First-principles data

## GaNiFe2 (F-43m), fixed Fe2NiSi cell
PBEsol results
magnetic moment: 1.17 μ_B/atom
measured: unstrained GaNiFe2 (inverse Heusler, Hg2CuTi type, F-43m): saturation moment per atom 1.222 μB (SQUID magnetometry)

## Ag2WNbTa2 (Cmmm)
r²SCAN+SOC results
DOS within ~0.2 eV of EF: 0.588 states/eV per atom

## InRuMg2 (Imm2)
r2SCAN results
λ: 0.321
electronic mean free path ℓ at 300 K: 7.971 nm

## Ba2SeH2 (I4/mmm), biaxial ε∥ = +1%, (100) plane
r2SCAN results
lowest optical phonon frequency at Γ (imaginary shown as negative): 70.08 1/cm

## SnCuS3 (R-3)
HSE06+D3(BJ) results
ΔHf: -0.28 eV per atom

## Si3Ge2Sn (P3m1), -1.6% [0001] uniaxial strain
SCAN+rVV10 results
strain energy: 2.901 meV atom⁻¹
uniaxial stress σ (positive in tension): -2.595 GPa

## Cs5Rb3Te4 (Pm)
r²SCAN+D3(BJ) results
remark: doubtful: it includes the strain energy of another functional's geometry
ΔH_mix relative to Cs2Te (Pnma) and Rb2Te (Pnma): 0.312 meV atom⁻¹

## L12 Pt3Mn (Pm-3m), biaxial ε∥ = +2%, (111) plane
PBEsol+DMFT results
theoretical bandgap energy: 0.00 eV

## Hg2MgS3 (Immm)
r²SCAN+SOC results
DOS within ~0.2 eV of EF: 0.230 states/eV per atom

## D019 InTi3 (P6_3/mmc)
PBEsol results
DOS within ~0.2 eV of EF: 0.950 states/eV per atom

## alpha-titanium (P6_3/mmc), sheared by +3.6% between the [0001] and [11-20] axes
r2SCAN results
average distance from each atom to its closest neighbor: 2.829 Å
shortest Ti–neighbor distance in the first coordination shell: 2.829 Å
distance from Ti to its farthest first-shell neighbor: 2.936 Å

## Y2GeS (R-3m)
HISS results
cell volume per atom: 23.6 A^3/atom

## GaInAuCa (C2/m)
PET-OMat-S (machine-learned potential) results
shear modulus (VRH average): 27.76 GPa
Hill-averaged Young's modulus: 71.48 GPa
isotropic Poisson ratio (VRH): 0.288
isotropic aggregate VP: 3.456 km/s
transverse acoustic velocity vT in polycrystalline form: 1.887 km/s
Debye temperature ΘD from the average sound velocity: 222.1 K

## Mn7S3Te4 (Imm2), fixed Zn7S3Te4 cell
HISS results
magnetic moment: 2.50 μ_B/atom

## B3N2As (P3m1), external pressure of 8 GPa
PBEsol results
DOS within ~0.2 eV of EF: 0.107 states/eV per atom
Drude ħω_p (rms average over x, y and z): 4.901 eV
in-plane Drude plasma frequency: 5.288 eV
ħω_p,c: 4.015 eV
product of resistivity and electron mean free path, averaged over directions: 17.34 10⁻¹⁶ Ω m²
in-plane ρλ product: 15.47 10⁻¹⁶ Ω m²

## ZnAlAsTe (R3m)
PBEsol results
remark: without LO-TO splitting
highest phonon wavenumber at q = 0 (without LO–TO splitting): 336 1/cm